Simulation summary

When InGa2P3 (#186) is calculated with SevenNet-l3i5+D3(BJ) (machine-learned potential), the volume per atom is 21.9 Å^3/atom.

When α-AlF3 (#167) is calculated with PBE, the volume per atom is 11.6 Å^3/atom. Experimentally, it has a volume of 10.90 Å³/atom (diffraction).

When AsNbO4 (#31) (+2.4% uniaxial strain parallel to [001]) is calculated with MACE-MPA-0+D3(BJ) (machine-learned potential), the volume per atom is 15.5 Å^3/atom.

When Ba2PbSnO6 (P4/mmm) (+1.5% biaxial strain in the (001) plane) is calculated with PBE, the volume per atom is 16.0 Å^3/atom.